Calculated properties

Bi2RuAlO6 [R-3], +0.5% biaxial strain in the (0001) plane
functional: MACE-MPA-0 (machine-learned potential)
strain energy per atom: 0.537 meV per atom
direction-averaged in-plane stress σ$_{ip}$ (positive for tension): 1.407 GPa

triclinic WNb$_{2}$ [P$\bar{1}$]
functional: PET-MAD-S 1.6 (machine-learned potential)
V/N: 17.3 Å3/atom

Eu2Pt [Fm-3m]
functional: SevenNet-l3i5 (machine-learned potential)
Voigt–Reuss–Hill shear modulus: 14.45 GPa
Hill-averaged Young's modulus: 39.26 GPa
isotropic Poisson ratio (VRH): 0.359
longitudinal sound speed in the polycrystalline material: 2.733 km/s
shear sound speed (polycrystalline): 1.283 km/s
Θ$_{D}$ (elastic): 136.2 K

hexagonal Ba$_{2}$Cu$_{2}$BiAs [P$\bar{6}$m2], P = 0.5 GPa
functional: r²SCAN
density of electronic states g(E) within roughly 0.4 eV on either side of the Fermi level: 0.173 states/eV per atom

tetragonal AgGaTe$_{2}$ (silver gallium ditelluride) [I$\bar{4}$2d], biaxially strained by +1% in the (001) plane
functional: r²SCAN
electron effective mass m*: 0.08 m_e

GeS [P21/m]
functional: rev-vdW-DF2
V/N: 21.3 Å3/atom
expt.: GeS (Pnma): volume 20.48 Å³/atom (diffraction)

rhombohedral AgCrTe$_{2}$ [R$\bar{3}$m]
functional: PET-OMat-S (machine-learned potential)
elastic stiffness constant C$_{44}$: 3.96 GPa
isotropic Poisson ratio (VRH): 0.375

tetragonal Pb$_{3}$CdS$_{4}$ [I4/mmm]
functional: r²SCAN
calculated density: 7.114 g cm⁻³
mean nearest-neighbour distance: 2.839 Å
length of lattice vector a: 5.883 Å
cell parameter along the c axis: 23.26 Å